First-principles data

monoclinic GaIn3P2Sb2 [C2, no. 5], +1% biaxial strain in the (100) plane
functional: r²SCAN
volume: 28.8 Å^3/atom

hexagonal titanium(II) sulfide [P-6m2, no. 187]
functional: r²SCAN
volume: 14.8 Å^3/atom
experiment: TiS (R-3m): volume 14.86 Å³/atom (diffraction)